DFT results

[DFT (PBEsol)] Cs₄HfZrI₁₂ (space group R-3m, No. 166), -1% (10-10) biaxial strain: strain-induced change in total energy = 0.623 meV atom⁻¹, avg. in-plane stress (+ = tension) = -0.237 GPa
[DFT (PBEsol)] TaNbC₂ (space group P-6m2, No. 187): compression modulus = 327 GPa
[DFT (PBEsol)] MgAl2NbO6 (space group R32): calculated energy band gap = 0.00 eV
[DFT (PBE)] SnGe4SiN8 (space group C2/m), +2.4% biaxial strain in the (010) plane: mean atomic volume = 10.9 Å³/atom
[PET-MAD-S 1.6 (machine-learned potential)] Na₂HCl (space group R-3m, No. 166): softest optical mode frequency at q = 0 (negative if unstable) = 128.3 1/cm
[rev-vdW-DF2] olivine lithium iron arsenate: calculated energy band gap = 0.00 eV
[PET-OMat-S (machine-learned potential)] TiNb₄Ru₅ (space group P4/mmm, No. 123): Hill shear modulus = 61.43 GPa, isotropic Young's modulus in the Voigt–Reuss–Hill (VRH) scheme = 168.7 GPa, elastic modulus C11 = 316.6 GPa, elastic modulus C12 = 168.4 GPa, elastic modulus C13 = 184.2 GPa, elastic modulus C33 = 288.9 GPa
[HSE06@PBE] TlGaTeSe (space group Ima2, No. 46): calculated energy band gap = 0.63 eV
[DFT (PBE)] La₃TiAl₂O₉ (space group P4/mmm, No. 123): density of states within about 0.4 eV of the Fermi energy = 0.185 states/eV per atom, spin polarization around the Fermi energy = 29.96 %, largest atomic spin magnetic moment = 0.357 μ_B
[DFT (PBE)] GaAlP₂ (space group P3m1, No. 156): mean atomic volume = 21.1 Å³/atom
[DFT (PBEsol)] mercuric telluride (HgTe) (space group P3₂21, No. 154), +2.25% (0001) biaxial strain: strain perpendicular to the (0001) plane = -1.977 %
[DFT (PBEsol)] AlGaO3 (space group R-3), +3% biaxial strain in the (0001) plane, other dimensions held: calculated direct gap E_g,dir = 3.366 eV; vs measured: AlGaO3 (alloy, R-3c): band gap 6.45 eV (film, XPS energy-loss onset)